Calculated properties

- trigonal ZrTaNb2N4 in No. 156: PBEsol volume 10.7 Å³/atom
- rhombohedral barium titanate in No. 160, biaxially strained by +1.6% in the (10-10) plane: CHGNet 0.3.0+D3(BJ) (machine-learned potential) volume 13.4 Å³/atom [expt.: unstrained BaTiO3 (R3m): volume = 12.83 Å³/atom (diffraction)]
- cubic aluminum (Al) in No. 225: EAM (force field) volume 16.6 Å³/atom [expt.: volume = 16.60 Å³/atom (diffraction)]
- cubic perovskite strontium titanate, uniaxial strain ε = +3% along [111]: PBEsol volume 12.0 Å³/atom [expt.: unstrained SrTiO3 (Pm-3m): volume = 11.91 Å³/atom (diffraction)]
- α-Sn in Fd-3m: PBEsol volume 34.9 Å³/atom [expt.: volume = 34.19 Å³/atom (diffraction)]
- monoclinic AlGaB4N6 in No. 6: r2SCAN volume 7.5 Å³/atom
- tetragonal rutile vanadium dioxide, biaxially strained by -1.6% in the (100) plane: PBEsol volume 9.5 Å³/atom [expt.: unstrained VO2 (P42/mnm): volume = 9.77 Å³/atom (diffraction)]
- CsCl-type PdLi, biaxially strained by +2% in the (001) plane: PBEsol volume 13.1 Å³/atom [expt.: unstrained PdLi (Pm-3m): volume = 13.19 Å³/atom (diffraction)]
- trigonal Mg5ZnO6 in No. 157, under 5 GPa: PBEsol volume 11.4 Å³/atom
- TaZr2TiSi8 in Amm2: r2SCAN volume 15.6 Å³/atom
- CuAu-ordered GaP0.5As0.5: r²SCAN+D3(BJ) volume 21.2 Å³/atom
- rhombohedral ordered Cd0.5Zn0.5O in No. 166: MACE-MPA-0 (machine-learned potential) volume 11.8 Å³/atom
- monoclinic Pt2Ni6GeSi7 in No. 6, biaxially strained by -1% in the (001) plane: SevenNet-0 (machine-learned potential) volume 13.1 Å³/atom
- fcc tantalum: PBE volume 18.9 Å³/atom [expt.: Ta (P-421m): volume = 18.34 Å³/atom (diffraction)]
- CsCl-type AuMg: PET-OMat-S (machine-learned potential) volume 18.0 Å³/atom [expt.: volume = 17.31 Å³/atom (diffraction)]
- Mn2SeTe in P-4m2: MACE-MPA-0 (machine-learned potential) (remark: not the ground state) volume 29.6 Å³/atom
- Mg2STe in P4/mmm: r2SCAN volume 22.2 Å³/atom
- orthorhombic NaSrSn2O6 in No. 65: LDA volume 12.7 Å³/atom
- monoclinic AgGaOSe in No. 6: PBEsol volume 18.3 Å³/atom
- Mo2S3Se in Imm2: GFN1-xTB (tight binding) (remark: doubtful: it relaxed to a cell whose proportions differ from the given one's by over 8%) volume 18.5 Å³/atom
- trigonal ordered W0.5Mo0.5N in No. 156, biaxially strained by +3% in the (0001) plane: r2SCAN volume 10.5 Å³/atom
- tetragonal Mg2SnSiAs4 in No. 82, biaxially strained by -1% in the (110) plane: PBEsol volume 25.1 Å³/atom
- cubic Mg4MnN4 in No. 215: PET-OMat-S (machine-learned potential) volume 12.5 Å³/atom
- Pt3Pd3GeSi2 in P-62m, +3.6% biaxial strain in the (0001) plane: PBE volume 15.3 Å³/atom